Simulation summary

We ran BEEF-vdW on Be on the Al site (4-fold site) in brownmillerite dicalcium aluminate (1 in 8) (remark: doubtful: it includes the strain energy of another functional's geometry) and found that its substitution energy is 3.25 eV.
When BaSr2O3 (space group Immm) is calculated with MACE-MPA-0+D3(BJ) (machine-learned potential), the bulk modulus is 84 GPa.
When a 2D slab of Bi2BaO4 (space group R-3m) (1 layer) is calculated with GGA-PBEsol, the calculated band gap is 2.82 eV.
We ran r²SCAN on Hg2Cd3STe4 (11-20) (space group R3m) (9.0 Å film) and found that its ionization potential is 5.48 eV.
When B2Al8P2Sb7As (space group Pm) is calculated with MACE-MPA-0 (machine-learned potential), the volume is 24.8 Å³ per atom.
We ran GGA-PBEsol on Pd8NbTi2 (001) (space group C2/m) (6.0 Å film) and found that its density of states within about 0.2 eV of the Fermi level is 0.655 states/eV per atom.
When InAu3Y3Mg2 (010) (space group Amm2) (13.0 Å film) is calculated with HSE, the work function is 3.44 eV.
We ran r²SCAN on ZnLaCa (110) (space group I4mm) (7.6 Å film) and found that its work function is 2.82 eV.
When Hg on the Zn site in MnBi2ZnO6 (space group R3) (1 in 4) is calculated with TASK, the calculated widest gap near the Fermi level is 0.902 eV and the calculated gap between filled and empty levels is 0.902 eV.
When a neutral Ir vacancy in IrTaSi (space group Pnma) (24-atom cell) is calculated with GGA-PBEsol, the density of states within about 0.4 eV of the Fermi level is 0.405 states/eV per atom.
We ran r²SCAN on Bi substituting for Si in beta-ZrSi (space group Cmcm) (1 in 12) and found that its lattice constant a is 3.812 Å, its lattice constant b is 10.03 Å, its lattice constant c is 3.813 Å, its mean distance from the doped site to its 9 nearest neighbours is 2.875 Å and its change in volume per atom is 3.448 %.
When the (10-10) surface of KFeMo2O8 (space group P-3m1) (14.8 Å film) is calculated with r²SCAN (remark: doubtful: two programs disagree under PBEsol), the largest spin moment on one atom is 4.068 μB.
When CaMgAu2 (space group R-3m) is calculated with GGA-PBEsol, the density of states within about 0.2 eV of the Fermi level is 0.458 states/eV per atom, the mean Fermi velocity is 7.553 10⁵ m/s, the shear modulus (Hill average) is 23.12 GPa, the Young's modulus (Hill average) is 59.36 GPa, the elastic constant C11 is 115.6 GPa and the elastic constant C12 is 55.10 GPa.
We ran r²SCAN on purple plague (AuAl2) (space group Fm-3m) and found that its lattice constant a is 6.011 Å. As measured, AuAl2 (Fm-3m) has a = 6 Å (face-centred cubic).
When a neutral Zr-on-Ti antisite in HfZr2TiN4 (space group I-4m2) (32-atom cell, from the pure elements) is calculated with PET-OMat-S (machine-learned potential), the defect formation energy is -0.24 eV.
We ran HSE on a neutral Ag vacancy (site 3 of 4) in In3CuAg4 (space group P3m1) (32-atom cell) and found that its density of states within about 0.4 eV of the Fermi level is 0.256 states/eV per atom.
When Ga2AuMgBa (100) (space group Imm2) (4.5 Å film) is calculated with r2SCAN+SOC, the surface energy is 0.76 J/m².
We ran LDA on SnMn3 (space group P6_3/mmc) and found that its density of states within about 0.4 eV of the Fermi level is 1.268 states/eV per atom, its spin polarisation near the Fermi level is 19.48 % and its largest spin moment on one atom is 1.829 μB. Experiment gives it an ordered moment of 3 μB (for Mn, by neutron diffraction).
When WV6Si (space group Pm-3) is calculated with r2SCAN+SOC, the density of states within about 0.4 eV of the Fermi level is 0.880 states/eV per atom.
We ran GGA-PBEsol on Sn2Sr (space group P-3m1) and found that its density of states within about 0.4 eV of the Fermi level is 0.143 states/eV per atom.
When Zn3SiGe2C3S3 (space group P31m) is calculated with GGA-PBEsol, the volume is 14.6 Å³ per atom.
We ran N12 on Fe on the Zn site in ZnCdMgSe3 (space group Imm2) (1 in 5) (remark: doubtful: it includes the strain energy of another functional's geometry) and found that its substitution energy is 1.86 eV.
We ran r²SCAN on Cu substituting for Fe in Mn2FeNi (space group P4/mmm) (1 in 8) (remark: doubtful) and found that its density of states within about 0.4 eV of the Fermi level is 0.498 states/eV per atom, its spin polarisation near the Fermi level is 52.02 %, its net spin moment of the cell is 65.31 μB and its largest spin moment on one atom is 3.623 μB.
When MoVAs4 (010) (space group Cm) (9.8 Å film) is calculated with optB86b-vdW (remark: doubtful: it includes the strain energy of another functional's geometry), the surface energy is 1.64 J/m².
When B on the C site (site 2 of 2) in Ti8C3N4 (space group C2/m) (1 in 6) is calculated with MS0 (remark: doubtful: it includes the strain energy of another functional's geometry), the substitution energy is 0.86 eV.
When a sheet of NpO2F2 (space group R-3m) (2 layers) is calculated with rev-vdW-DF2, the net moment is 0.20 μB per atom.
When PdSn4 (space group P4/nbm) is calculated with PET-OMAD-S (machine-learned potential), the volume is 23.4 Å³ per atom. Measurements on PdSn4 (Aea2) find a volume of 23.55 Å³/atom (diffraction).
We ran HSE on Cd2Mg2Se3Te (11-20) (space group R3m) (8.7 Å film) and found that its calculated band gap is 2.54 eV.
When Zn3CdSe2Te2 (space group Amm2) is calculated with GGA-PBEsol, the energy of formation is -0.49 eV per atom.
We ran r²SCAN on S on the O site (next to 2 Mn and 1 W) in WHfMn2O8 (space group Cmmm) (1 in 16) (remark: not the ground state) and found that its net spin moment of the cell is 16 μB and its largest spin moment on one atom is 3.709 μB.
We ran AM05 on neutral antisite N on the C sublattice in PbC2N2S2 (space group C2/c) (28-atom cell) and found that its calculated gap between filled and empty levels is 0.179 eV.
We ran HSE on neutral antisite Au on the Ag sublattice in In2CuAgAu2 (space group P-4m2) (24-atom cell) and found that its density of states within about 0.4 eV of the Fermi level is 0.321 states/eV per atom.